Calculated properties

Q: What does HSE06+D3(BJ) give for a 2D sheet of AgGeSeS2 in C2/m, monoclinic (2 layers)?
A: The work function is 5.92 eV.

Experiment gives LiBeN (P21/c) a volume of 8.58 Å³/atom (diffraction).
Q: What does PET-OMat-S (machine-learned potential) give for LiBeN in P21/c, monoclinic?
A: The volume is 8.5 Å³ per atom.

Task: estimate the DFT (r2SCAN) result for Y2Al3S6 in C2, monoclinic.
Answer: density 3.332 g/cm³, mean distance to the nearest neighbour 2.468 Å, lattice constant a 6.484 Å, lattice constant b 10.86 Å, lattice constant c 6.682 Å and β of the conventional cell 107.1 °

Q: What does DFT-LDA give for TiVNi2Si4 in I4/mmm, tetragonal (remark: doubtful: it includes the strain energy of another functional's geometry)?
A: The formation energy is -0.52 eV per atom.